With r²SCAN+rVV10, we obtain for C7H11N3O3 (P-1) a V/N of 9 Å3/atom. Experimentally, C7H11N3O3 (P-1) has a volume of 9.30 Å³/atom (293 K, diffraction).
With r²SCAN+rVV10, we obtain for Sn3Sb2Te (Fddd) a V/N of 29 Å3/atom.
Calculations on Rh2MnSb (I4/mmm) with r2SCAN yield a V/N of 15 Å3/atom.
With r²SCAN+U, we obtain for SrCrAmO4 (I4mm) a V/N of 13 Å3/atom.
Calculations on La2MgAlO6 (R-3) with r2SCAN yield a V/N of 12 Å3/atom.
Calculations on Y2Mg2Ge3 (C2/m) with r2SCAN yield a V/N of 23 Å3/atom.
With r2SCAN, we obtain for Pd2AuZn (Fm-3m) a V/N of 15 Å3/atom.
With r2SCAN, we obtain for Zr4Rh5Ir (C2/m) a V/N of 17 Å3/atom.
With r2SCAN, we obtain for Fe3RhIr12 (P4/mmm) a V/N of 14 Å3/atom.
With r2SCAN, we obtain for KHgIn3 (I4mm) a V/N of 29 Å3/atom.
With r²SCAN+rVV10, we obtain for Ca4Pd3Bi8 (P-4m2) a V/N of 27 Å3/atom.
With r2SCAN, we obtain for Y2NiGa8 (P4/mmm) a V/N of 18 Å3/atom.